Calculations on LiCu4PBi2 (P4/mmm) with GGA-PBEsol yield an electronic DOS in a window of about ±0.2 eV centered on the Fermi energy of 0.378 states/eV per atom.
With PET-OMat-S (machine-learned potential), we obtain for Fe3Mn5Pt8 intermetallic (#38) (remark: not the ground state) a volume per atom of 14.6 A^3/atom.
With GGA-PBE, we obtain for BaCaHf2O6 (P4/mmm) (on the lattice of BaSrHf2O6) a calculated direct band gap of 3.694 eV.
With GGA-PBEsol, we obtain for FePtPdNi intermetallic (#47) a cell parameter a of 3.620 Å, a b-axis length of 3.787 Å, a cell length c of 3.807 Å, a calculated density of 13.24 g/cm3, an average nearest-neighbor distance ⟨d_NN⟩ of 2.619 Å and a smallest first-neighbour distance of iron of 2.619 Å.
With GGA-PBEsol, we obtain for a sheet of HfSn3S8 (-1% biaxial strain in its plane) an E_strain of 2.303 meV per atom and an avg. in-plane σ_2D (tension > 0) of -0.927 N/m.
Calculations on HfSiC2 (#115) with GGA-PBE (remark: without LO-TO splitting) yield a highest Γ-point phonon frequency of 735 cm-1.
With GGA-PBE, we obtain for CoNi3Sn4 (R3) a C33 of 106.8 GPa and a C44 of 11.30 GPa.
Calculations on a sheet of InSbTe3 (biaxial in-plane strain ε = +1.5%) with PW91 yield a calculated energy gap of 0.38 eV.
Calculations on Li3SnC2 (lithium tin carbide) (#44) (P = 8 GPa) with HSE yield a calculated energy gap of 0.00 eV.
With DFT-LDA, we obtain for hexagonal zinc sulfide a volume per atom of 18.7 A^3/atom. In experiments on it, the volume is 19.81 Å³/atom (diffraction).
Calculations on alpha-cesium lead iodide (#221) (P = 2 GPa) with GGA-PBE yield a volume per atom of 47.2 A^3/atom. Measurements on CsPbI3 (Pnma) at ambient pressure find a volume of 44.51 Å³/atom (295 K, diffraction).
Calculations on cesium monoantimonide (CsSb) (#194) with r²SCAN yield a volume per atom of 75.0 A^3/atom. In experiments on CsSb (P212121), the volume is 46.16 Å³/atom (diffraction).
Calculations on In8TeSSe6 (#160) (-1% (0001) biaxial strain) with PET-OMat-S+D3(BJ) (machine-learned potential) yield an E_strain of 1.383 meV per atom and a half-trace of the in-plane stress tensor (compression negative) of -0.760 GPa.
With MACE-MPA-0 (machine-learned potential), we obtain for NbRu intermetallic (#187) a volume per atom of 16.0 A^3/atom. In experiments on NbRu (P4/mmm), the volume is 15.21 Å³/atom (diffraction).
Calculations on Pt3Cu (Pmmm) (at 10 GPa) with MEAM (force field) (remark: without LO-TO splitting) yield a highest Γ-point phonon frequency of 208 cm-1.
Calculations on TaNbO5 (P21/m) with PET-OMat-S (machine-learned potential) yield a volume per atom of 14.3 A^3/atom.
With PBE+D3(BJ), we obtain for In2Ga2SSe3 (#156) (uniaxial [1-100] strain of +1.5%) an E_strain of 1.201 meV per atom and a uniaxial normal stress (compression negative) of 0.984 GPa.
Calculations on ZrTiN2 (zirconium titanium nitride) (#123) with PET-MAD-S 1.6 (machine-learned potential) yield a lowest zone-centre optic mode frequency (negative when imaginary) of 196.7 cm-1.
With DFT-LDA, we obtain for HgMnSeTe (#166) a calculated density of 8.844 g/cm3, an average nearest-neighbor distance ⟨d_NN⟩ of 2.680 Å, a cell parameter a of 3.484 Å, a cell length c of 49.53 Å and a mean bond length between the Hg site and its 6 nearest neighbours of 3.327 Å.
Calculations on Li2O (Fm-3m) with HSE06@PBE yield a calculated energy gap of 6.66 eV. When Li2O (Fm-3m) is measured, the optical gap is 6.6 eV (optical absorption).
Calculations on Pb2SiC (#8) with LAK (remark: doubtful: it includes the strain energy of another functional's geometry) yield a formation energy per atom of 0.55 eV/atom.
Calculations on Ba3Ti4Cr2O15 (barium titanium chromium oxide) (#5) with PBE+U yield a maximum site-projected spin moment of 2.070 Bohr magnetons.
Calculations on HfZrGe2O8 (#38) with GGA-PBEsol yield a calculated density of 7.157 g/cm3, an average nearest-neighbor distance ⟨d_NN⟩ of 1.945 Å, a cell parameter a of 3.442 Å, a b-axis length of 6.829 Å, a cell length c of 10.72 Å and a mean bond length between the Ge site and its 4 nearest neighbours of 1.917 Å.
Calculations on Pt4GeSi3 (Pm) (+1.2% biaxial strain in the (100) plane) with GGA-PBE yield an electronic DOS in a window of about ±0.2 eV centered on the Fermi energy of 0.261 states/eV per atom, an E_strain of 3.471 meV per atom and a half-trace of the in-plane stress tensor (compression negative) of 2.879 GPa.
Calculations on WMoO6 (Amm2) with vdW-DF2 yield a conduction-band effective mass of 0.47 m0.
Calculations on Mg3ZnS4 (magnesium zinc sulfide) (#221) (-1.5% (001) biaxial strain) with RPBE (remark: doubtful: the gap is so narrow that the bands may be crossed or inverted) yield a calculated direct band gap of 0.376 eV.
Calculations on GeSi7C4 (#156) with GFN1-xTB (tight binding) yield an electronic DOS in a window of about ±0.4 eV centered on the Fermi energy of 0.137 states/eV per atom.
Calculations on LiCuBi intermetallic (#216) with GGA-PBEsol yield a calculated density of 7.552 g/cm3, an average nearest-neighbor distance ⟨d_NN⟩ of 2.712 Å, a cell parameter a of 6.264 Å and a mean bond length between the Cu site and its 4 nearest neighbours of 2.712 Å.
With GGA-PBEsol, we obtain for cubic perovskite cesium tin bromide (uniaxial [110] strain of +1%) a calculated energy gap of 0.59 eV.
Calculations on rock-salt nickel oxide with RPBE (remark: not the ground state) yield an electronic DOS in a window of about ±0.2 eV centered on the Fermi energy of 0.352 states/eV per atom, an average Fermi velocity of 2.405 10⁵ m/s, a degree of spin polarisation around E_F of 14.78 % and a maximum site-projected spin moment of 1.564 Bohr magnetons. In experiments on NiO (Fm-3m), the ordered moment is 1.8 μB (rock salt, for Ni, approximate).
With r²SCAN, we obtain for Rb2AgInCl6 double perovskite (#225) (-0.5% (001) biaxial strain) a volume per atom of 28.0 A^3/atom.
Calculations on Zr3Fe4Sb2 (zirconium iron antimonide) (#189) (P = 6 GPa) with DFT-LDA yield an electronic DOS in a window of about ±0.2 eV centered on the Fermi energy of 0.776 states/eV per atom.